compound; space group; case; functional; result; experimental value
HfSnS4; P2/m; -; r2SCAN+D3(BJ); "a-axis lattice constant 5.916 Å; lattice constant b 3.630 Å; c lattice constant 6.362 Å; ρ 5.172 g/cm³; average distance from each atom to its closest neighbor 2.541 Å; conventional unit cell angle β 91.27 deg"; -
CdZnSe2; P-4m2; B substituting for Zn, 1 in 8; PBEsol; "a-axis lattice constant 4.095 Å; c lattice constant 5.932 Å; mean distance between the dopant and its 4 nearest neighbours 2.119 Å; atomic volume change ΔΩ/Ω0 -1.419 %"; -
MoReS3Se; Pm; Cl atom occupying a S lattice site (site 3 of 6), 16.7% Cl; PBE+D3(BJ); "a-axis lattice constant 5.449 Å; lattice constant b 3.123 Å; c lattice constant 12.75 Å; mean distance between the dopant and its 3 nearest neighbours 2.726 Å; atomic volume change ΔΩ/Ω0 2.491 %"; -
SnGe2Se2Te; P3m1; -; PBE; "a-axis lattice constant 4.147 Å; c lattice constant 10.71 Å; ρ 5.722 g/cm³; average distance from each atom to its closest neighbor 2.802 Å; shortest interatomic distance d_min 2.722 Å"; -
Ni; Fm-3m; substitutional Zn, 1 in 27; PBE; "a-axis lattice constant 3.527 Å; mean distance between the dopant and its 12 nearest neighbours 2.508 Å; atomic volume change ΔΩ/Ω0 0.731 %"; -
Fe2Co4InSb; R-3m; -; PBE; "a-axis lattice constant 4.245 Å; c lattice constant 20.75 Å"; -
GaAl5N6; R3; Ge atom occupying a Ga lattice site, 1 in 4; PBE; "a-axis lattice constant 5.457 Å; c lattice constant 15.23 Å; mean distance between the dopant and its 4 nearest neighbours 2.039 Å; atomic volume change ΔΩ/Ω0 0.854 %"; -
MgSc2S4; I4_1/amd; Pb atom occupying a Sc lattice site, 1 in 8; r2SCAN; "a-axis lattice constant 7.583 Å; c lattice constant 10.77 Å; mean distance between the dopant and its 6 nearest neighbours 2.768 Å; atomic volume change ΔΩ/Ω0 2.145 %"; -
Y2ScInN4; P4mm; C atom occupying a N lattice site (next to 4 In, 1 Sc and 1 Y), 1 in 16; PBEsol; "a-axis lattice constant 3.341 Å; c lattice constant 9.510 Å; mean distance between the dopant and its 6 nearest neighbours 2.344 Å; atomic volume change ΔΩ/Ω0 0.659 %"; -
GeSb2Se2Te2; R3m; -; rev-vdW-DF2; "a-axis lattice constant 4.169 Å; c lattice constant 38.61 Å"; -
Heusler FeCo2In; -; -; PBEsol; "a-axis lattice constant 5.883 Å; ρ 9.414 g/cm³; average distance from each atom to its closest neighbor 2.547 Å; shortest interatomic distance d_min 2.547 Å"; a = 5.716 Å (diffraction)
Fe2Ni; P-3m1; -; PBE; "a-axis lattice constant 4.028 Å; c lattice constant 2.461 Å; ρ 8.180 g/cm³; average distance from each atom to its closest neighbor 2.453 Å; shortest interatomic distance d_min 2.448 Å"; -
Ga4Te2SeS; -; two-dimensional structure; PBEsol; "a-axis lattice constant 3.872 Å; lattice constant b 6.657 Å; thickness t measured between outermost atomic centres 5.181 Å"; -
Ta2W2CN3; P3m1; O substituting for N (next to 6 W), 1 in 12; PBEsol; "a-axis lattice constant 2.906 Å; c lattice constant 11.49 Å; mean distance between the dopant and its 6 nearest neighbours 2.250 Å; atomic volume change ΔΩ/Ω0 0.669 %"; -
Ba3P4; Cc; -; r2SCAN; "a-axis lattice constant 6.216 Å; lattice constant b 18.33 Å; c lattice constant 8.091 Å"; -
YLiSi; P-62m; -; PBEsol; "a-axis lattice constant 6.938 Å; c lattice constant 4.206 Å; ρ 3.521 g/cm³; average distance from each atom to its closest neighbor 2.767 Å; shortest interatomic distance d_min 2.649 Å"; a = 7.023, c = 4.212 Å (Fe2P type)